DFT results

According to r2SCAN+SOC, Pd₂CuZn₆ (P6̄2m) has a V/N of 14 Å³ per atom.
In experiments on BaBr2 (Pnma), the volume is 33.90 Å³/atom (diffraction). At the LDA level, hexagonal BaBr₂ (P6̄2m) shows a V/N of 31 Å³ per atom.
According to WC, CrB-type YSi (Cmcm) has a V/N of 21 Å³ per atom.
According to r2SCAN, LiZn₂AlO₄ (I4̄2m) has a V/N of 11 Å³ per atom.
According to r2SCAN+rVV10, BSe (Fmm2) has a V/N of 16 Å³ per atom.
At the r2SCAN+SOC level, Cs₃RbAu₂P₂ (Pm) shows a V/N of 34 Å³ per atom.
Experimentally, unstrained InPS4 (I-4) has a volume of 23.87 Å³/atom (diffraction). At the TM level, InPS₄ (I4̄) (+0.5% strain applied along the [001] axis) shows a V/N of 24 Å³ per atom.
In the lab, Ba2CuO2I (P21/m) shows a volume of 28.10 Å³/atom (diffraction). At the PBEsol level, Ba₂CuO₂I (R3̄m) shows a V/N of 27 Å³ per atom.
According to r2SCANh, Cd₂Sn₂PAs₃ (C2) has a V/N of 27 Å³ per atom.
According to mBEEF, CoBiS (Pmn2₁) has a V/N of 18 Å³ per atom.
At the PBEsol+U level, Zn2GaPN4 (I-4) (+3% biaxial strain in the (001) plane) shows a V/N of 10 Å³ per atom.
At the PBEsol level, NbAu₄ (I4/m) (-1.6% strain applied along the [001] axis) shows a V/N of 17 Å³ per atom.
At the SCAN+rVV10 level, Pt₂GeSi (Fm3̄m) shows a V/N of 14 Å³ per atom.
According to PET-OMAD-S (machine-learned potential), Nb2Zr4B3C (C2) has a V/N of 15 Å³ per atom.
According to HSE06, Nb₃TiMo₄ (P4/mmm) has a V/N of 16 Å³ per atom.
According to PET-OMat-S (machine-learned potential), Sc₂Zr₂FeRuCo₂ (I4mm) has a V/N of 16 Å³ per atom.